DFT results

When ZrP (Fm-3m) is measured, the volume is 18.30 Å³/atom (diffraction).
Q: What does r²SCAN give for ZrP in Fm-3m?
A: The atomic volume is 18.5 Å³ per atom.

Task: estimate the PET-OMat-S (machine-learned potential) result for N3Ti2Zr in P-3m1.
Answer: atomic volume 10.5 Å³ per atom